* rock-salt LiCl [Fm-3m]: LDA computed min. direct gap 6.60 eV; vs experiment: band gap = 9.4 eV
* EuF3 [Pnma]: PBEsol average volume per atom 13 Å3/atom; vs experiment: volume = 12.74 Å³/atom (diffraction)
* alpha-Ti$_{3}$SiC$_{2}$: MS2 bulk elastic modulus 197 GPa; vs experiment: bulk modulus = 206 GPa (diamond-anvil cell XRD)
* B2 RuAl [Pm-3m]: revPBE G (polycrystalline average) 103 GPa, isotropic Young's modulus 264 GPa, isotropic Poisson ratio ν 0.278, elastic stiffness constant C$_{11}$ 306 GPa, elastic stiffness constant C$_{12}$ 144 GPa, elastic stiffness constant C$_{13}$ 144 GPa; vs experiment: shear modulus = 106 GPa (polycrystal, experimental column of Table 8), Young's modulus = 267 GPa (B2), Poisson's ratio = 0.28 (polycrystal, experimental column of Table 8)
* CuF [F$\bar{4}$3m]: r2SCAN+rVV10 average volume per atom 13 Å3/atom
* layered lithium cobalt dioxide [No. 166]: PBEsol G (polycrystalline average) 90.3 GPa, isotropic Young's modulus 228 GPa, isotropic Poisson ratio ν 0.260, elastic stiffness constant C$_{11}$ 367 GPa, elastic stiffness constant C$_{12}$ 112 GPa, elastic stiffness constant C$_{13}$ 73.4 GPa; vs experiment: shear modulus = 80 GPa (pulse-echo ultrasound), Young's modulus = 198 GPa (pulse-echo ultrasound), Poisson's ratio = 0.24 (pulse-echo ultrasound)
* rock-salt BaO [Fm-3m]: PBE0 computed band gap 4.0 eV; vs experiment: band gap = 4.2 eV (single crystal)
* Rb3Ta2AsS11 [Cc]: BLYP (remark: it relaxed far from the starting structure) lattice constant a 15.259 Å, length of lattice vector b 13.917 Å, cell length c 10.211 Å, lattice parameter β 97.48 degrees
* ThOTe [P4/nmm]: r2SCAN0 (remark: it relaxed far from the starting structure) average volume per atom 24 Å3/atom; vs experiment: volume = 21.27 Å³/atom (100 K, diffraction)
* CoSb$_{3}$ skutterudite: r2SCAN+rVV10 (remark: without LO-TO splitting) highest-frequency Γ mode without LO–TO splitting 274 cm^-1; vs experiment: highest zone-centre phonon = 275 cm⁻¹ (skutterudite, infrared-active Fu mode, far-infrared reflection)
* alpha-MnMoO4 [C2/m]: r2SCAN0 computed band gap 4.9 eV
* B2 CsAu, based on the r2SCAN crystal structure: HSE06 computed band gap 1.2 eV; vs experiment: optical gap = 2.6 eV (CsCl type, 298 K)
* CuH [P63mc]: HSE06+D3 computed min. direct gap 2.37 eV
* hcp Er: revPBE+D3 G (polycrystalline average) 31.9 GPa, isotropic Young's modulus 77.5 GPa, isotropic Poisson ratio ν 0.216, elastic stiffness constant C$_{11}$ 87.9 GPa, elastic stiffness constant C$_{12}$ 25.1 GPa, elastic stiffness constant C$_{13}$ 22.2 GPa; vs experiment: shear modulus = 29.8 GPa (hcp), Young's modulus = 73.4 GPa (hcp), Poisson's ratio = 0.237 (polycrystal, 295 K), C11 = 83.67 GPa (hcp, 300 K), C12 = 30.5 GPa (hcp, single crystal, 298 K), C13 = 22.22 GPa (hcp, 300 K)
* Ca$_{3}$Fe$_{2}$Si$_{3}$O$_{12}$ [Ia$\bar{3}$d]: optB88-vdW lattice constant a 12.123 Å; vs experiment: a = 12.048 Å (andradite)
* Ba$_{2}$GaSe$_{4}$ [P2$_{1}$/c]: BLYP enthalpy of formation -1.5 eV atom⁻¹